alpha′-Ag3In (Pm-3m), +2.25% shear strain between [001] and [110]; r2SCAN (remark: doubtful); energy relative to the unstrained cell 0.072 meV/atom
discandium carbide (#166); MS-B86bl; formation energy -0.5 eV per atom
Li2BaSrSb2 (P-3m1); PBEsol; formation energy -1.0 eV per atom
BaVN3 (#63), 4 GPa; BLYP; density of states within about 0.2 eV of the Fermi level 0.167 states/eV per atom
gadolinium pyrosilicate (#12), 5 GPa; BEEF-vdW; volume 13 Å³ per atom; vs measured: Gd2Si2O7 (P-1) at ambient pressure: volume = 12.29 Å³/atom (diffraction)
Ti3In (#223); PBEsol+DMFT; largest lasting moment of a d shell in the paramagnet 0.254 μB; largest instantaneous moment of a d shell 1.681 μB; mass enhancement of the quasiparticles 1.294
copper(I) sulfide (#12); HSE06+D3(BJ); volume 14 Å³ per atom; vs measured: Cu2S (P43212): volume = 15.02 Å³/atom (diffraction)
AlB2P2As (#119); PBEsol; volume 15 Å³ per atom